Computed values

Within DFT-r2SCAN, the Nb-Co-In compound Nb2Co2In in P4/mbm (+1.5% strain applied along the [100] axis) is found to have a volume of 15.2 Å³/atom.
Within MACE-MPA-0 (machine-learned potential), CuAl2-type Mo2B ((100) in-plane biaxial strain of +3%) is found to have a volume of 12.5 Å³/atom. Experiment gives unstrained Mo2B (I4/mcm) a volume of 12.15 Å³/atom (diffraction).